Computed values

Within DFT-r2SCAN, BiSbOTe₂ (space group Cmc2₁, orthorhombic) is found to have an atomic volume of 28.3 Å3/atom.
C₃₆H₃₂O₄ (space group P-1, triclinic) (at a pressure of 3 GPa) was studied in PET-OMat-S+D3(BJ) (machine-learned potential), where its atomic volume equals 7.9 Å3/atom. Experimentally, C36H32O4 (P-1) at ambient pressure has a volume of 9.74 Å³/atom (293 K, diffraction).
Within r2SCAN+D3(BJ), SrB₆ (space group Pm-3m, cubic) is found to have an atomic volume of 10.4 Å3/atom.
Within rev-vdW-DF2, In₂S₂Te (space group R3m, rhombohedral) is found to have an atomic volume of 25.2 Å3/atom.
Ag (space group Fm-3m) (+0.75% biaxial strain in the (111) plane) was studied in EAM (force field), where its atomic volume equals 17.3 Å3/atom. Experimentally, unstrained Ag (Fm-3m) has a volume of 17.06 Å³/atom (diffraction).
BaZnBiSb (space group I4/mmm) was studied in PET-OMat-S (machine-learned potential), where its atomic volume equals 32.1 Å3/atom.
Within SevenNet-0 (machine-learned potential), AuCu2GeTe4 (space group Ama2) is found to have an atomic volume of 28.2 Å3/atom.
MnCo₄Te₆ (space group R-3, rhombohedral) was studied in DFT-r2SCAN (remark: not the ground state; doubtful), where its atomic volume equals 20.6 Å3/atom.
rocksaline MgMoN₂ (uniaxially strained by +1% along [11-20]) was studied in CHGNet 0.3.0+D3(BJ) (machine-learned potential), where its atomic volume equals 9.6 Å3/atom. Experimentally, unstrained MgMoN2 (P63/mmc) has a volume of 9.68 Å³/atom (298 K, diffraction).
Within DFT-r2SCAN, Mg₃Y₃Au₂Cu (space group P-62m, hexagonal) is found to have an atomic volume of 22.2 Å3/atom.
Within DFT-r2SCAN, KNaPo (space group P4/nmm, tetragonal) is found to have an atomic volume of 37.4 Å3/atom.
Within DFT-r2SCAN, InBi (space group P-6m2, hexagonal) (uniaxially strained by -2% along [0001]) is found to have an atomic volume of 29.5 Å3/atom. When unstrained InBi (P4/nmm) is measured, the volume is 29.88 Å³/atom (diffraction).
Within MACE-MPA-0 (machine-learned potential), Y₆IrO₁₂ (space group R-3, rhombohedral) is found to have an atomic volume of 13.9 Å3/atom.
Within DFT-PBEsol, Mg₂Zn₄Se₄TeS (space group Cm, monoclinic) is found to have an atomic volume of 24.0 Å3/atom.
Within DFT-r2SCAN, LuCu₆Se₈ (space group Fm-3m, cubic) is found to have an atomic volume of 26.1 Å3/atom.
HgS (space group P3m1, trigonal) was studied in DFT-r2SCAN, where its atomic volume equals 26.1 Å3/atom. As measured, HgS (F-43m) has a volume of 25.05 Å³/atom (diffraction).
Sr₂IrPt₃In₄ (space group P-4m2, tetragonal) was studied in r2SCAN+D3(BJ)+SOC, where its atomic volume equals 22.6 Å3/atom.
RuCu3Al3 (space group R3m) (+2% uniaxial strain along [11-20]) was studied in DFT-PBEsol, where its atomic volume equals 13.3 Å3/atom.
Within DFT-PBEsol, ZnInGeN₃ (space group Cc, monoclinic) is found to have an atomic volume of 12.6 Å3/atom.
HI₃ (space group P2₁/m, monoclinic) (at a pressure of 1.5 GPa) was studied in r2SCAN+D3(BJ), where its atomic volume equals 32.7 Å3/atom.
Within PET-OMat-S (machine-learned potential), Lu₃Cu₃SeS₅ (space group P31m, trigonal) is found to have an atomic volume of 20.1 Å3/atom.
CaSnC₂O₆ (space group R-3, rhombohedral) (+1.5% (0001) biaxial strain) was studied in DFT-r2SCAN, where its atomic volume equals 13.3 Å3/atom.
Within SevenNet-l3i5 (machine-learned potential), AgFe₂SbTe₄ (space group Fmm2, orthorhombic) (remark: not the ground state; doubtful: it relaxed to a cell whose proportions differ from the given one's by over 8%) is found to have an atomic volume of 28.0 Å3/atom.
Within DFT-HSE06, chalcopyrite CuAlS₂ (-1% (001) biaxial strain) is found to have an atomic volume of 18.4 Å3/atom. In experiments on unstrained CuAlS2 (I-42d), the volume is 18.57 Å³/atom (diffraction).